DFT results

Mo2IrZn intermetallic [P4/mmm]
functional: RPA@PBEsol
remark: doubtful: it includes the strain energy of another functional's geometry
formation energy: 0.0 eV/atom

SrAgSi [I-4m2]
functional: r²SCAN
formation energy: -0.4 eV/atom

BaZn3 intermetallic [P4/mmm]
functional: r²SCAN
remark: doubtful
mean Fermi velocity: 5.565 10⁵ m/s

lead cadmium selenide PbCd4Se5 [I-4]
functional: GGA-PBEsol
lowest optical phonon at the zone centre (negative if imaginary): 39.68 cm⁻¹

α-SrSiO3, +1.6% (100) biaxial strain
functional: GGA-PBEsol
volume: 15 Å³/atom
lab value: unstrained SrSiO3 (C2/c): volume = 14.87 Å³/atom (293 K, diffraction)

ZrPdAl intermetallic [P63/mmc]
functional: GGA-PBEsol
remark: without LO-TO splitting
highest zone-center phonon frequency: 306 cm-1

lithium aluminum sulfide LiAlS2 [P3m1]
functional: HSE
formation energy: -1.3 eV/atom

Zr2NbRh intermetallic [P4/mmm]
functional: GGA-PBEsol
density of states within about 0.2 eV of the Fermi level: 1.002 states/eV per atom
mean Fermi velocity: 3.684 10⁵ m/s
Drude plasma energy (mean over directions): 5.194 eV
Drude plasma energy (in the basal plane): 5.633 eV
Drude plasma energy (along c): 4.178 eV
resistivity times mean free path, ρλ (mean over directions): 8.816 10⁻¹⁶ Ω m²

AuIn3As2Te2 [P-4m2], at 4 GPa
functional: r²SCAN
change in volume: -6.264 %

magnesium yttrium fluoride MgY2F8 [C2/m]
functional: r²SCAN
static dielectric constant: 8

SiSeSF5 [Cm]
functional: rVV10
remark: doubtful: the cell and its end members may not have kept one structure
energy of mixing from SiSe2F5 and SiS2F5 in the C2/m structure: -8.384 meV/atom

HfScTa4 intermetallic [F-43m]
functional: BEEF-vdW
calculated band gap: 0.0 eV